According to DFT-PBEsol, an ordered Ba0.5Ca0.5F2(11-20) slab (R-3m) (6.2 Å film) has a computed direct band gap of 5.373 eV. In the lab, bulk PbCl2 (orthorhombic, Pnma) shows a band gap of 4.88 eV (298 K). According to HSE06@PBE, a (100)-oriented surface of cotunnite (PbCl2) (Pnma) (7.5 Å film) has a computed direct band gap of 3.759 eV. At the HSE06@PBE level, ordered In0.5Ga0.5S0.5Te0.5 (Pmn2_1) shows a computed direct band gap of 1.540 eV. In the lab, CdF2 (Fm-3m) shows a smallest direct gap of 8.4 eV. According to rVV10, cubic CdF2 has a computed direct band gap of 3.297 eV. According to PBE0@PBE, a sheet of MgPbO2 (P4mm) (1 layer) has a computed direct band gap of 3.834 eV. According to DFT-PBEsol, a CaGa2P2(11-20) slab (P6_3/mmc) (7.7 Å film) (remark: doubtful: the gap is so narrow that the bands may be crossed or inverted) has a computed direct band gap of 0.504 eV. Measurements on bulk NaNbO3 (Pbcm) find a smallest direct gap of 4.45 eV (295 K, spectroscopic ellipsometry). At the HSE06@PBE level, a NaNbO3(11-20) slab (R3c) (10.8 Å film) shows a computed direct band gap of 4.562 eV. At the DFT-PBE level, ordered Ge0.5Si0.5O2 (P2_1) shows a computed direct band gap of 4.002 eV. As measured, bulk HfO2 (phase not stated) has a smallest direct gap of 5.9 eV. At the HSE06@PBE level, a rutile HfO2(100) slab (P4_2/mnm) (4.9 Å film) shows a computed direct band gap of 5.954 eV. At the HSE06@PBE level, a LiC(010) slab (Immm) (21.7 Å film) shows a computed direct band gap of 4.078 eV. According to HSE06@PBE, the (010) surface of BeHgZnTe3 (Cm) (8.5 Å film) has a computed direct band gap of 2.337 eV. According to DFT-HSE06, a Mg6SiSnGe(100) slab (Imm2) (6.9 Å film) (remark: doubtful: the step to a band edge, which was taken from another method's bands, may not hold here) has a computed direct band gap of 0.323 eV. According to PBE+D3(BJ), an In2GaP3(100) slab (I-4m2) (8.2 Å film) has a computed direct band gap of 1.247 eV. Experimentally, bulk Cd0.8Zn0.2Te (alloy, F-43m) has a band gap of 1.57 eV (300 K, optical transmission cut-on). At the DFT-r2SCAN level, an ordered Cd0.8Zn0.2Te(11-20) slab (R3m) (9.1 Å film) shows a computed direct band gap of 1.905 eV. According to DFT-PBE, an ordered Sc0.25In0.25Al0.5N(11-20) slab (P3m1) (8.3 Å film) has a computed direct band gap of 1.438 eV. According to HSE06@PBE, SnSiGe2 (I-42d) has a computed direct band gap of 0.683 eV.